Calculated properties

| Crystal | Symmetry | System | Method | Remark | Result | observed |
|---|---|---|---|---|---|---|
| Ni3Fe | Cmmm | - | GGA-PBEsol | - | electronic density of states near the Fermi level (within about 0.4 eV) 1.074 states/eV per atom; spin polarisation in the vicinity of the Fermi level -59.44 %; largest local spin magnetic moment μ_spin 2.634 μB | Ni3Fe (Pm-3m): ordered moment = 2.75 μB (for Fe, neutron diffraction) |
| (11-20) Na2Li2TeSe surface | R3m | 9.4 Å thick film | r2SCAN+D3(BJ) | - | CBM depth below vacuum 1.8 eV | - |
| ScIn2N3 | Immm | - | PET-OMat-S (machine-learned potential) | - | polycrystalline transverse sound velocity 3.690 km/s; Debye temperature derived from elastic moduli 525.5 K | - |
| BAs | P63/mmc | 2D sheet, 3-layer | r2SCAN meta-GGA | - | ionisation energy 5.2 eV | - |
| (10-10) HfN surface | P63/mmc | 8.1 Å thick film | PET-MAD-S 1.6 (machine-learned potential) | - | surface energy σ 2.5 J/m² | - |
| HgZn5SeTe5 | P3m1 | Ga_Zn defect (site 2 of 5), 1 of 15 replaced | GGA-PBE | doubtful: it includes the strain energy of another functional's geometry | substitution energy 0.7 eV | - |
| BaFe2P2O8 | P-1 | - | GGA-PBE | - | magnetization M 0.6 μB/atom | - |
| (101) PbFCl-type ZrOS surface | - | 9.3 Å thick film | GGA-PBEsol | - | surface energy σ 1.5 J/m² | - |
| ZnGa2S2Se2 | Cmm2 | V_Se^{×} defect, 28-atom host supercell, chemical potentials taken from the elemental phases | GGA-PBEsol | doubtful: it includes the strain energy of another functional's geometry | E_f 2.2 eV | - |
| ZrTa4C5 | R-3m | V_C^{×} defect (site 2 of 3), 40-atom host supercell, chemical potentials taken from the elemental phases | GGA-PBEsol | - | E_f 1.1 eV | - |
| LaRh2As2 | P4/nmm | (100) surface, 6.5 Å film | GGA-PBE | - | calculated E_gap 0.0 eV | bulk LaRh2As2 (tetragonal CaBe2Ge2-type, P4/nmm): band gap = 0 eV (metallic, no gap) |
| Co2NiSi6 | Immm | (100) surface, 3.8 Å film | GGA-PBEsol | - | mean nearest-neighbor separation 2.280 Å; slab thickness d between the centres of the outermost atoms 2.104 Å; closest atom–atom distance 2.269 Å | - |
| chalcopyrite CdGeAs2 | - | B_Ge defect, 1 of 8 replaced | PET-OMAD-S (machine-learned potential) | - | substitution energy 0.9 eV | - |
| GaAl2As2Sb | P3m1 | - | PBE+D4 | - | calculated occupied-unoccupied gap 0.042 eV | - |
| (100) HfZrN surface | Pmn21 | 4.9 Å thick film | r2SCAN meta-GGA | - | work function 3.4 eV | - |
| Ta2PdS6 | C2/m | Pd_S^{×} defect (site 3 of 3), 27-atom host supercell, chemical potentials taken from the elemental phases | GGA-PBE | doubtful: it includes the strain energy of another functional's geometry | E_f 1.6 eV | - |